We ran r²SCAN on rankinite (Ca3Si2O7) and found that its atomic volume is 13 Å³/atom. As measured, Ca3Si2O7 (P21/c) has a volume of 13.51 Å³/atom (diffraction). We ran HSE on LuAsO3 (Pnma) and found that its calculated bandgap energy is 4.0 eV. When RaRh2P4 (100) (I4/mmm) is calculated with r²SCAN, the electron work function is 3.8 eV. We ran a learned potential, on slabs that it relaxed and DFT didn't on CdIn2GeP4 (I-42m) and found that its Wulff-averaged surface energy from slabs optimized by a machine learning interatomic potential without DFT relaxation is 0.91 J/m², its percentage area of the dominant form in the equilibrium habit, from slabs optimised with a machine-learned interatomic potential and not DFT is 44 %, its Wulff shape flatness (MLIP-relaxed slabs, no DFT relaxation) is 1, its Wulff shape elongation (MLIP-relaxed slabs, no DFT relaxation) is 1 and its Wulff shape sphericity (MLIP-relaxed slabs, no DFT relaxation) is 0.95. We ran r²SCAN+rVV10 on Li2SrAl2O2N2 (P42/m) and found that its calculated bandgap energy is 3.9 eV. We ran r²SCAN+rVV10 on NaTi5O4 (P-3m1) and found that its calculated bandgap energy is 0.0 eV. When Rb2Si4O9 (P63/m) is calculated with r²SCAN+rVV10, the atomic volume is 12 Å³/atom. We ran LDA on Zr5In7Al5Sn3 (F222) and found that its heat of formation is -0.4 eV atom⁻¹. We ran HSE on LiAl(CO3)2 (R-3) and found that its calculated bandgap energy is 6.8 eV. We ran r²SCAN on HfZr2Pd3 (P4mm) and found that its bulk modulus is 143 GPa. When Zn2AlSbSe2 (Imm2) is calculated with r²SCAN, the density is 4.86 g/cm³, the ΔE vs. competing phases is 22 meV atom⁻¹ and the atomisation energy per atom is 2.99 eV atom⁻¹. We ran r²SCAN+rVV10 on Bi2SeS3 (001) (Cmc21) and found that its surface energy σ is 0.3 J/m². When double perovskite La2ZnRhO6 is calculated with r²SCAN (remark: the magnetic order is undecided), the net magnetic moment μ is 0.1 μ_B/atom. We ran r²SCAN on a V_O^0 center in NaSr7Ir4Ta4O24 (P1) (O-rich conditions) and found that its formation energy E_f is 4.4 eV. We ran r²SCAN on Hf4OsIrPd2Sn2AsTe (R3m) and found that its atomic volume is 21 Å³/atom. When ScTe2 (Immm) is calculated with r²SCAN+rVV10, the heat of formation is -1.1 eV atom⁻¹. We ran r²SCAN on a V_Mg^0 center in Mg2Ni3Pt (Cmcm) (Mg-rich conditions) and found that its formation energy E_f is 2.2 eV. When CuAl3As2Se2 (P-4m2) is calculated with r²SCAN, the atomic volume is 22 Å³/atom. We ran r²SCAN+U on KV15F48 (P-1) and found that its heat of formation is -3.1 eV atom⁻¹. We ran r²SCAN on Hf5Os8Ga5 (Cmmm) and found that its shear modulus is 121 GPa and its E is 309 GPa. We ran HSE on CsSb (P212121) and found that its calculated bandgap energy is 1.1 eV. When CsSb (P212121) is measured, the band gap is 0.8 eV. We ran rev-vdW-DF2 on GaOF (Pmmn) and found that its atomic volume is 11 Å³/atom. We ran a fit to the RPA's screening (on r²SCAN's bands) on Sr3SiO5 (I4/mcm) and found that its range-separation parameter is 1.43 Å⁻¹. When Sr3Ca4Zn8Os(CO3)16 (R-3) is calculated with r²SCAN, the atomic volume is 11 Å³/atom.